{"formula": "iron orthotantalate (FeTaO4)", "sg": "#13", "xc": "r2SCAN", "calculated VBM–CBM gap [eV]": 1.89}
{"formula": "C4 Cu1 Na3", "sg": "#160", "case": "start: r²SCAN", "xc": "GW (G0W0@r2SCAN)", "calculated VBM–CBM gap [eV]": 4.44}
{"formula": "Co1 Li1 Na1 S2", "sg": "#14", "xc": "r2SCAN", "calculated VBM–CBM gap [eV]": 1.29}
{"formula": "N1 Os1 Re3", "sg": "#164", "xc": "r2SCAN", "calculated VBM–CBM gap [eV]": 0.00}
{"formula": "diarsenic trioxide (As2O3)", "sg": "#5", "xc": "r2SCAN+D4", "calculated VBM–CBM gap [eV]": 3.87, "experimental value": "As2O3 (phase not stated): band gap = 4.0 eV (approximate value)"}
{"formula": "Fe3Se4", "sg": "I-42m", "xc": "HSE06", "calculated VBM–CBM gap [eV]": 1.35, "experimental value": "Fe3Se4 (C2/m): band gap = 0 eV (metallic, no gap)"}
{"formula": "Ca1 Ir2 Si2", "sg": "#139", "xc": "PBE", "calculated VBM–CBM gap [eV]": 0.00}
{"formula": "o-zirconium ruthenium phosphide", "xc": "r2SCAN", "calculated VBM–CBM gap [eV]": 0.00, "experimental value": "band gap = 0 eV (C37, a metal, no gap)"}
{"formula": "potassium hexachlorohafnate(IV) (K2HfCl6)", "sg": "#14", "xc": "r2SCAN", "calculated VBM–CBM gap [eV]": 4.73}
{"formula": "Mg1 Si1 Sr1", "sg": "#189", "xc": "LAK", "calculated VBM–CBM gap [eV]": 0.00}
{"formula": "As2 Sn6 Te3", "sg": "#166", "xc": "r2SCAN+rVV10", "calculated VBM–CBM gap [eV]": 0.00}
{"formula": "Li3 O4 Rb1 Si1", "sg": "#3", "xc": "r2SCAN", "calculated VBM–CBM gap [eV]": 4.87}
{"formula": "thorium oxide telluride (ThOTe)", "sg": "#129", "xc": "r2SCAN+rVV10", "calculated VBM–CBM gap [eV]": 0.59, "experimental value": "optical gap = 1.45 eV (at an unstated temperature, by optical absorption, on a single crystal)"}
{"formula": "Bi2 Mg1 Te4", "sg": "#166", "xc": "r2SCAN+rVV10", "calculated VBM–CBM gap [eV]": 1.01}
{"formula": "Al1 Cl1 Se1", "sg": "#31", "xc": "HSE06", "calculated VBM–CBM gap [eV]": 4.65}
{"formula": "Ag3 Bi1 S3", "sg": "#2", "xc": "HSE06", "calculated VBM–CBM gap [eV]": 1.79}